At the r²SCAN level, Sc2ZrNiCu2Al3 [Amm2] ((100) biaxial strain, ε = +2.25%) shows a volume of 16 Å³ per atom.

At the rVV10 level, phenanthrene (C14H10) (under 1 GPa pressure) shows a volume of 9 Å³ per atom. Experiment gives C14H10 (P21) at ambient pressure a volume of 10.09 Å³/atom (diffraction).

At the rev-vdW-DF2 level, SnS2 [R-3m] (under 4 GPa pressure) shows a volume of 21 Å³ per atom.

At the rVV10 level, C8H22N2O20 [P-1] (under 4.5 GPa pressure) shows a volume of 7 Å³ per atom. In the lab, C8H22N2O20 (P-1) at ambient pressure shows a volume of 9.01 Å³/atom (298 K, diffraction).